Y₂ScAlO₆(112̄0) surface (P6̄m2, No. 187), d_slab = 3.5 Å by LAK -> electron affinity χ 2.27 eV
MgTe, (10-10) film, about 7 Å thick, with S for the outermost Te by GGA-PBE -> electron affinity χ 3.99 eV
TiSiC₂(112̄0) surface (P6₃mc, No. 186), d_slab = 4.8 Å by RPBE -> electron affinity χ 3.69 eV
AgO4I (I-42m), (110) surface, 14.7 Å film by GGA-PBEsol -> electron affinity χ 6.40 eV
indium monoselenide (R3m, No. 160), sheet, 3-layer-thick film by HSE -> electron affinity χ 4.35 eV; vs observed: InSe (layered, R3m): electron affinity = 4.45 eV (few layers)
α-quartz silica(0001) surface (P3₂21, No. 154), d_slab = 7.3 Å by GGA-PBE -> electron affinity χ 4.42 eV; vs observed: SiO2 (amorphous): electron affinity = 0.9 eV (298 K)
Al₄PAs₂Sb(112̄0) surface (R3m, No. 160), d_slab = 8.2 Å by revTPSS -> electron affinity χ 4.25 eV
SrCa₂F₆(101̄0) surface (P3̄m1, No. 164), d_slab = 13.6 Å by PW91 -> electron affinity χ 0.60 eV
InGaS2 (R3m), sheet, 1 layer by LDA (remark: doubtful) -> electron affinity χ 4.32 eV
InGaSSe (R3m), sheet, 1 layer by PBE0@PBE (remark: doubtful) -> electron affinity χ 3.80 eV
t-hafnium oxide(1 0 0) surface, d_slab = 10.8 Å by GGA-PBE -> electron affinity χ 2.01 eV; vs observed: HfO2 (phase not stated): electron affinity = 2.5 eV
α-germanium telluride(112̄0) surface, d_slab = 22.9 Å by GGA-PBEsol -> electron affinity χ 4.22 eV; vs observed: GeTe (R3m): electron affinity = 4.2 eV (2e+20 carriers per cm³, from Al-Al2O3-GeTe junction, tunnelling)
tin diselenide, sheet by GGA-PBEsol -> electron affinity χ 5.24 eV
PbSnO2 (P4mm), sheet, 2 layers by HSE06@PBE (remark: doubtful) -> electron affinity χ 1.60 eV
potassium hexafluoroarsenate(112̄0) surface (R3̄, No. 148), d_slab = 7.4 Å by r²SCAN -> electron affinity χ 3.63 eV
α-quartz germanium dioxide(0001) surface (P3₂21, No. 154), d_slab = 7.7 Å by PBE+D3(BJ) -> electron affinity χ 5.60 eV